Zr2CuAs4 (P-4m2), -0.75% biaxial strain in the (001) plane by HISS => theoretical band gap 0.00 eV
α-quartz SiO$_{2}$ (#154), pressurized to 4 GPa by PBEsol => wavenumber of the lowest-lying optical phonon at the Brillouin zone centre (negative if imaginary) 140.8 cm^-1, directionally averaged lattice thermal conductivity κ$_{L}$ at 300 K 10.04 W/m-K, κ$_{lat}$ ⊥ c at 300 K 6.979 W/m-K, c-axis lattice thermal conductivity at 300 K 16.15 W/m-K, average lattice thermal conductivity of the isotopically pure crystal at 300 K 10.06 W/m-K; vs experiment: SiO2 (P3221) at ambient pressure: thermal conductivity 10.4 W/(m K) (along c, 300 K, TPRC recommended value from measurements); SiO2 (low quartz, P3121) at ambient pressure: thermal conductivity 6 W/(m K) (single crystal, in the basal plane, 298 K); SiO2 (quartz, P3121) at ambient pressure: thermal conductivity 8.8 W/(m K) (soil mineral component)